First-principles data

Q: What does r2SCAN+U+rVV10 give for Rb2MnCl5 [P4/nmm]?
A: The ρ_calc is 2.86 g cm⁻³ and the decomposition energy ΔE_d (compound minus competing phases) is 25 meV per atom.

Q: What does HSEsol give for defect chalcopyrite CdAl2S4 [I-4]?
A: The V/N is 22.3 Å3/atom.
In the lab, it shows a volume of 22.82 Å³/atom (diffraction).

Task: estimate the r2SCAN+U result for As1 Mn7 O12 [F4̄3m, No. 216].
Answer: V/N 11.0 Å3/atom

Q: What does r2SCAN+rVV10 give for chromium(II) fluoride (CrF₂) [P4₂/mnm, No. 136]?
A: The V/N is 13.5 Å3/atom.
Experiment gives CrF2 (P21/c) a volume of 12.96 Å³/atom (diffraction).

Task: estimate the DFT-r2SCAN result for WMn2Co4Ga [P4/mmm].
Answer: total magnetic moment per atom 1.37 μB/atom

Q: What does DFT-r2SCAN give for Cu2 F6 Mn1 [P2₁/c, No. 14]?
A: The ρ_calc is 4.62 g cm⁻³, the decomposition energy ΔE_d (compound minus competing phases) is 3 meV per atom, the cohesive energy is 4.00 eV per atom and the total DOS at the Fermi energy is 0.12 per eV per atom.

Task: estimate the DFT-PBE result for Ni2Mn3O8 [P-1].
Answer: total magnetic moment per atom 0.38 μB/atom

Q: What does r2SCAN+rVV10 give for mercury(II) bromide iodide (HgIBr) [P2₁2₁2₁, No. 19]?
A: The bulk modulus B is 12 GPa.